Simulation summary

Crystal & Symmetry & Case & Method & Remark & Result & experimental value \\
\hline
wurtzite CdS & P6_3mc & - & PET-OMat-S (machine-learned potential) & without LO-TO splitting & ω_max(Γ) 281 cm⁻¹ & CdS (F-43m): highest zone-centre phonon 246 cm⁻¹ (film, 4.1 nm, 100 K, in situ resonant Raman) \\
K4IF3 & Pm-3m & - & PBE+D3(BJ) & - & ΔHf -2.39 eV atom⁻¹ & - \\
HfZrGeSi & P4/mmm & - & MACE-MPA-0 (machine-learned potential) & - & lowest zone-centre optic mode frequency (negative when imaginary) 79.06 cm⁻¹ & - \\
alpha-LiAlO2 & - & - & HSE06@PBE & - & calculated Eg^dir 8.402 eV & - \\
MgPt & P-6m2 & - & PBEsol & - & elastic stiffness coefficient c13 102.0 GPa; elastic stiffness coefficient c33 249.7 GPa; elastic stiffness coefficient c44 57.47 GPa; isotropic Poisson ratio (VRH) 0.356; longitudinal sound speed in the polycrystalline material 4.080 km/s; isotropic aggregate VS 1.927 km/s & - \\
B2 NiAl & Pm-3m & - & r2SCAN & - & V/N 11.7 Å^3/atom & volume 11.96 Å³/atom (diffraction) \\
WIr2Cu & P4/mmm & - & PBEsol & - & V/N 13.8 Å^3/atom & - \\
Cd2HgS2Se & I-4m2 & - & PBEsol & - & lowest zone-centre optic mode frequency (negative when imaginary) 33.22 cm⁻¹; mean κ_lat (T = 300 K) 1.999 W/m-K; lattice thermal conductivity perpendicular to the c axis at 300 K 2.365 W/m-K; orientation-averaged phonon thermal conductivity at 300 K for isotopically pure material 2.021 W/m-K & - \\
Cd2ZnS3 & Imm2 & - & HSE06@PBE & - & calculated bandgap energy 2.32 eV & - \\
CrC2 & P6_222 & - & r2SCAN & - & calculated bandgap energy 0.00 eV & - \\
GaAlN2 & P3m1 & (11-20) plane strained biaxially by +2% & PBEsol & - & ε⊥ (normal to the (11-20) plane) -1.150 % & - \\
A15 V3Sn & Pm-3n & - & MS2 & - & N(E) within ~0.2 eV of EF 1.307 states/eV per atom & - \\
TiMoN2 & P-6m2 & - & PBEsol & - & ΔHf -1.24 eV atom⁻¹ & - \\
SrGaSnH & P3m1 & - & PBE & - & calculated Eg^dir 0.426 eV & - \\
MgGeN2 & P3m1 & (0001) plane strained biaxially by +1.5% & r2SCAN & - & energy relative to the unstrained structure 5.357 meV/atom; ⟨σ∥⟩ (tension positive) 4.838 GPa & - \\
TiTaW2 & P4/mmm & - & PBE & - & V/N 16.6 Å^3/atom & - \\
TiCu2Al & P4mm & - & r2SCAN & - & N(E) within ~0.2 eV of EF 0.579 states/eV per atom; mean Fermi velocity ⟨vF⟩ 3.940 10⁵ m/s; GH 49.48 GPa; polycrystalline Young's modulus (Hill) 132.7 GPa; elastic stiffness coefficient c11 169.0 GPa; elastic stiffness coefficient c12 121.5 GPa & - \\
hexagonal close-packed Lu & - & - & AM05 & - & lowest zone-centre optic mode frequency (negative when imaginary) 71.32 cm⁻¹ & - \\
Ga2AlPSb2 & I-4m2 & - & HSE06@PBE & - & calculated bandgap energy 1.08 eV & - \\
hexagonal close-packed Zr & - & - & PBEsol & - & phonon contribution to the basal-plane electrical resistivity at 300 K 53.95 μΩ-cm; 300 K lattice-scattering resistivity along c 43.94 μΩ-cm; λe-ph 0.732; 300 K electron mean free path 3.067 nm & resistivity 42.9 μΩ cm (298 K), resistivity 40 μΩ cm (hexagonal, 273 K), electron–phonon coupling constant 0.41 (empirical value) \\
AlBAs2 & P-4m2 & - & PET-OMAD-S (machine-learned potential) & - & bulk modulus 91 GPa & - \\
AuGa2 & Fm-3m & uniaxial strain ε = -1.2% along [001] & CHGNet 0.3.0 (machine-learned potential) & - & V/N 19.9 Å^3/atom & unstrained AuGa2 (Fm-3m): volume 18.57 Å³/atom (diffraction) \\
zinc-blende ZnO & - & (001) plane strained biaxially by +2.25% & PET-MAD-S 1.6+D3(BJ) (machine-learned potential) & - & energy relative to the unstrained structure 3.183 meV/atom; ⟨σ∥⟩ (tension positive) 1.804 GPa & - \\
B20 PdAl & - & - & EAM (force field) & - & V/N 16.1 Å^3/atom & - \\
CaF2-type PtGa2 & - & (110) plane strained biaxially by -1% & PBEsol & - & V/N 17.2 Å^3/atom & unstrained PtGa2 (Fm-3m): volume 17.21 Å³/atom (diffraction) \\
Pt & Fm-3m & under 2.5 GPa & PBE & - & V/N 15.5 Å^3/atom & Pt (Fm-3m) at ambient pressure: volume 15.09 Å³/atom (diffraction) \\
wurtzite GaN & P63mc & -3% uniaxial strain along [0001] & HSE06@PBE & - & calculated Eg^dir 3.272 eV & unstrained GaN (P63mc): band gap 3.4 eV (bulk) \\
alpha-Cr & - & - & r2SCAN & - & N(E) within ~0.2 eV of EF 0.595 states/eV per atom; mean Fermi velocity ⟨vF⟩ 5.791 10⁵ m/s & - \\
AgPb3 & Pm-3m & - & PBEsol & - & bulk modulus 55 GPa & - \\
cubic AlP & - & - & PBEsol & - & mean κ_lat (T = 300 K) 86.44 W/m-K; orientation-averaged phonon thermal conductivity at 300 K for isotopically pure material 86.44 W/m-K & thermal conductivity 0.9 W/(cm K) (zincblende) \\
B2 RhAl & Pm-3m & -1.5% uniaxial strain along [111], other dimensions held & PBEsol & - & phonon contribution to the basal-plane electrical resistivity at 300 K 4.158 μΩ-cm; 300 K lattice-scattering resistivity along c 4.083 μΩ-cm; λe-ph 0.113; 300 K electron mean free path 58.59 nm & - \\
ZnIn2 & Fm-3m & - & PBEsol & without LO-TO splitting & ω_max(Γ) 138 cm⁻¹ & - \\